DFT results

| compound | symmetry | case | functional | remark | result | experiment |
|---|---|---|---|---|---|---|
| Sc6Os7Ni16 | #225 | - | DFT (PBE) | - | formation energy -0.2 eV per atom | - |
| Pb2ZnSeTe2 | #156 | at 3 GPa | PBEsol+D3 | - | calculated band gap 0.0 eV | - |
| SnGe2SeTe2 | #156 | - | HSE06@PBE | - | calculated band gap 0.5 eV | - |
| BeAl | #187 | at 4 GPa | DFT (PBE) | - | density of states within about 0.2 eV of the Fermi level 0.392 states/eV per atom; mean Fermi velocity 11.50 10⁵ m/s | - |
| perovskite rubidium cobalt fluoride | - | - | RPBE | - | largest spin moment on one atom 2.577 μB | RbCoF3 (phase not stated): ordered moment 3 μB (for Co, 4.2 K) |
| otavite (cadmium carbonate) | #167 | under biaxial strain of +3% in the (0001) plane | rVV10 | - | volume 12 Å³ per atom | unstrained CdCO3 (R-3c): volume 11.39 Å³/atom (diffraction) |
| skutterudite EuRu4P12 | - | - | DFT-LDA | - | largest spin moment on one atom 6.564 μB | - |
| SrPbPBr | - | isolated sheet, using the SrPbPI cell parameters | PBE0@PBE | doubtful | electron affinity 4.3 eV | - |
| TaSF2 | #123 | under biaxial strain of +2% in the (001) plane | DFT (PBEsol) | - | density of states within about 0.2 eV of the Fermi level 0.487 states/eV per atom; mean Fermi velocity 4.853 10⁵ m/s; mean in-plane stress, positive in tension 5.128 GPa | - |
| Mg2SnSiAs4 | #5 | - | DFT (PBE) | - | hole mass (harmonic mean over directions) 0.179 m_e | - |
| ordered Cd0.25Zn0.75Se | #215 | under biaxial strain of +0.8% in the (001) plane | DFT (PBEsol) | - | density 5.423 g/cm³; mean distance to the nearest neighbour 2.477 Å; shortest distance from Cd to its first shell of neighbours 2.609 Å; longest distance from Cd to its first shell of neighbours 2.609 Å; strain normal to the (001) plane -1.020 % | - |
| Ni4SiGe3 | Pm | -1.6% biaxial strain in the (100) plane | DFT (r2SCAN) | - | volume 13 Å³ per atom | - |
| cubic tetranickel nitride | - | - | DFT (PBE) | - | net magnetic moment 0.3 μB per atom | - |
| Pb5Zr3Ti2O15 | Cm | +1% uniaxial strain along [100] | PET-OMAD-S (machine-learned potential) | - | energy relative to the unstrained cell 0.295 meV/atom; uniaxial stress, positive in tension 0.699 GPa | - |
| CrMoO6 | P4212 | on the lattice of WMoO6 | DFT (PBEsol) | doubtful | mean distance to the nearest neighbour 1.761 Å; mean distance from the Cr site to its 5 nearest neighbours 1.808 Å | - |
| In2Al2As3P | #6 | - | DFT (r2SCAN) | - | bulk modulus 69 GPa | - |